First-principles data

Q: What does optB88-vdW give for monoclinic InCuCdMgSe4 (Cm, monoclinic)?
A: The average volume per atom is 27 Å^3/atom.

Q: What does PET-OMat-S (machine-learned potential) give for cubic MnCr2Ta (F-43m, cubic) (biaxially strained by +1.2% in the (111) plane)?
A: The average volume per atom is 13 Å^3/atom.

Task: estimate the SCAN result for tetragonal YMg2Si2 (P4/mmm, tetragonal) (biaxially strained by -1.6% in the (001) plane).
Answer: density of electronic states g(E) within roughly 0.2 eV on either side of the Fermi level 0.331 states/eV per atom

Task: estimate the DFT (r2SCAN) result for trigonal GaCdCsCl6 (P312, trigonal).
Answer: low-frequency dielectric constant 7

Task: estimate the PET-OMAD-S (machine-learned potential) result for chalcopyrite copper indium sulfide.
Answer: average volume per atom 21 Å^3/atom
Experimentally, CuInS2 (I-42d) has a volume of 21.22 Å³/atom (diffraction).

Task: estimate the DFT (PBEsol) result for CsKBrI (R3m) (-1% uniaxial strain along [0001]).
Answer: average volume per atom 44 Å^3/atom

Q: What does r2SCAN+rVV10 give for tetragonal Lu2Sr3O5Te (P4/mmm, tetragonal)?
A: The median photon energy of the optical transitions is 6.753 eV.

Task: estimate the DFT (PBEsol) result for NaLi3Be2S4 (Cm) (at 8 GPa).
Answer: calculated Eg 4.0 eV

Task: estimate the hybrid DFT (HSE06) result for trigonal Ta3WSe4Te4 (P3m1, trigonal).
Answer: density of electronic states g(E) within roughly 0.4 eV on either side of the Fermi level 0.484 states/eV per atom

Task: estimate the DFT (r2SCAN) result for YPdCd4 (F-43m).
Answer: ρ 8.432 g/cm^3

Q: What does hybrid DFT (HSE06) give for triclinic Al2Si2S3O3 (P1, triclinic)?
A: The ρ is 2.943 g/cm^3, the average nearest-neighbor distance is 1.855 angstrom, the cell parameter a is 5.236 angstrom, the b lattice parameter is 5.259 angstrom, the cell parameter along the c axis is 6.054 angstrom and the average distance between each O atom and its closest neighbour is 1.672 angstrom.

Q: What does SevenNet-0+D3(BJ) (machine-learned potential) give for monoclinic Al3InN3P (Pm, monoclinic) (biaxially strained by -1.5% in the (001) plane)?
A: The average volume per atom is 14 Å^3/atom.

Q: What does hybrid DFT (HSE06) give for orthorhombic SnIn5 (Cmmm, orthorhombic)?
A: The ΔHf is 0.0 eV/atom.

Q: What does WC give for Ru3Pt (Pm-3m)?
A: The density of electronic states g(E) within roughly 0.4 eV on either side of the Fermi level is 1.022 states/eV per atom.

Task: estimate the DFT (PBEsol) result for cubic GaAl3 (Pm-3m, cubic).
Answer: bulk modulus B0 75 GPa

Q: What does DFT-LDA give for chalcopyrite BeSiAs2?
A: The ΔHf is -0.2 eV/atom.

Task: estimate the hybrid DFT (HSE06) result for trigonal Zn4STe3 (P3m1, trigonal).
Answer: average volume per atom 27 Å^3/atom

Task: estimate the BEEF-vdW result for orthorhombic InKS3 (Cmc21, orthorhombic).
Answer: CBM effective mass 0.40 m0

Task: estimate the DFT (r2SCAN) result for orthorhombic Ag3CuNb6 (Amm2, orthorhombic).
Answer: ρ 9.120 g/cm^3, average nearest-neighbor distance 2.785 angstrom, cell parameter a 4.748 angstrom, b lattice parameter 4.748 angstrom, cell parameter along the c axis 15.26 angstrom and mean bond length at the Cu site for 14-fold coordination 2.993 angstrom

Q: What does vdW-DF-cx give for triclinic NbTaGa2Ba2O10 (P-1, triclinic)?
A: The CBM effective mass is 0.90 m0.

Q: What does DFT (PBEsol) give for hexagonal Zn3PdPt2Zr3 (P-62m, hexagonal)?
A: The bulk modulus B0 is 153 GPa.

Q: What does DFT (r2SCAN) give for monoclinic Ir7NiTa4 (C2/m, monoclinic) (biaxially strained by -2% in the (001) plane)?
A: The cell parameter a is 7.713 angstrom, the b lattice parameter is 7.457 angstrom, the cell parameter along the c axis is 6.412 angstrom, the ρ is 20.09 g/cm^3, the average nearest-neighbor distance is 2.668 angstrom and the shortest Ni–X distance (X in the first shell) is 2.682 angstrom.

Q: What does optB88-vdW give for hexagonal InY2RbS4 (P-6m2, hexagonal) (biaxially strained by +1% in the (11-20) plane)?
A: The average volume per atom is 27 Å^3/atom.

Q: What does hybrid DFT (HSE06) give for cubic Ta (tantalum) (Im-3m, cubic) (+2.4% axial strain in the [111] direction)?
A: The average volume per atom is 18 Å^3/atom.
In the lab, unstrained Ta (Im-3m) shows a volume of 18.06 Å³/atom (diffraction).

Task: estimate the TPSS result for cubic AgAuYCa (F-43m, cubic).
Answer: ΔHf -0.5 eV/atom

Q: What does DFT (r2SCAN) give for tetragonal CaCs2Cl4 (I4/mmm, tetragonal)?
A: The ΔHf is -2.5 eV/atom.

Task: estimate the PET-OMAD-S (machine-learned potential) result for tetragonal SnCdNaKS4 (I-4, tetragonal).
Answer: isotropic shear modulus μ (Hill approximation) 9.37 GPa, E_Hill 25.20 GPa, C11 63.63 GPa, C12 27.94 GPa, C13 17.86 GPa and C33 24.55 GPa

Q: What does DFT (r2SCAN) give for tetragonal Al5CoTi (P4/mmm, tetragonal)?
A: The calculated Eg is 0.0 eV.

Task: estimate the DFT (PBEsol) result for orthorhombic Ga3BP3Sb (Amm2, orthorhombic).
Answer: calculated Eg 0.8 eV

Q: What does DFT (PBEsol) give for tetragonal Au2VNb (P4/mmm, tetragonal)?
A: The wavenumber of the lowest-lying optical phonon at the Brillouin zone centre (negative if imaginary) is 84.49 1/cm.

Q: What does DFT-LDA give for monoclinic HfSnSi2O8 (P2/m, monoclinic)?
A: The CBM effective mass is 0.55 m0.

Task: estimate the DFT (r2SCAN) result for rhombohedral Ca2SSe (R-3m, rhombohedral) (-1.5% axial strain in the [0001] direction).
Answer: E_strained − E_unstrained 1.467 meV per atom and stress along the uniaxial loading direction (positive for tension) -1.214 GPa